According to DFT (PBEsol), the (11-20) surface of trigonal ScInAlN3 (scandium indium aluminum nitride) (P3m1) (thickness t = 4.7 Å) has a work function of 4.4 eV. At the DFT-LDA level, cubic ordered SrSe0.75S0.25 (Pm-3m) shows a direction-averaged optical dielectric constant of 5.429, a directionally averaged long-wavelength refractive index of 2.330 and an optical anisotropy Δn (n_e − n_o) of 0.000. At the PBE+D3(BJ) level, a sheet of trigonal MoSeTe (P-3m1) (2 monolayers) shows an IP of 4.1 eV. According to r2SCAN meta-GGA, hexagonal intermetallic Sc2Al(10-10) surface (P6_3/mmc) (thickness t = 16.8 Å) has a work function of 3.7 eV. At the r²SCAN+rVV10 level, the point defect Va_Mo^{0} (site 2 of 4) in trigonal Mo4SSeTe6 (P3m1) (36-atom simulation cell, with respect to the elemental phases) shows a defect formation enthalpy ΔH_f of 3.6 eV. According to DFT (PBEsol), a (110) film of SiO2 (about 12 Å thick) has an IP of 7.8 eV. In experiments on bulk MgTe (phase not stated), the band gap is 3.6 eV. According to HSE06@PBE, the (10-10) surface of hexagonal MgTe (magnesium telluride) (P6_422) (thickness t = 6.5 Å) has a theoretical band gap of 2.7 eV. At the PET-OMat-S (machine-learned potential) level, hexagonal intermetallic Y2In(10-10) surface (P6_3/mmc) (thickness t = 9.2 Å) shows a γ_surf of 1.0 J m⁻². At the DFT-LDA level, a sheet of monoclinic HfTaTe4 (hafnium tantalum telluride) (P2/m) (number of layers: 1) shows a density of states N(E) averaged over approximately E_F ± 0.2 eV of 0.517 states/eV per atom. According to DFT (PBEsol), MnP-type CrP(010) surface (thickness t = 9.1 Å) (remark: doubtful) has a density of states N(E) averaged over approximately E_F ± 0.2 eV of 0.908 states/eV per atom. At the r²SCAN+rVV10 level, a sheet of 6R-PbI2 (3 monolayers) (remark: doubtful: the result may have an error that comes from the set-up or the analysis) shows a m_e* of 0.29 mₑ. According to r2SCAN meta-GGA, tetragonal ordered Hf0.5Zr0.5O2 (I4_1/a) has a mean atomic volume of 11 Å3/atom. Experiment gives InGaS3 (P61) a band gap of 2.73 eV (imaging spectroscopic ellipsometry). At the PBE+D3(BJ) level, InGaS3 (Cc) shows a theoretical band gap of 1.4 eV. At the DFT-LDA level, B20 MnSi(001) surface (thickness t = 8.9 Å) (remark: doubtful: it includes the strain energy of another functional's geometry) shows a γ_surf of 2.8 J m⁻². According to DFT (PBE), the point defect Bi_Ge (next to 1 Si and 3 Sn) in trigonal SnSi2Ge3 (P3m1) (1/12 substitution) has a unit-cell edge length a of 4.132 Å, a c-axis length of 10.24 Å, an average of the 4 shortest interatomic distances from the doping site of 2.806 Å and a change in average atomic volume of 3.246 %. At the DFT-LDA level, the (101) surface of tetragonal LaMn2Ge2 (lanthanum manganese germanide) (I4/mmm) (thickness t = 11.3 Å) shows a magnetization M of 0.9 μB/atom.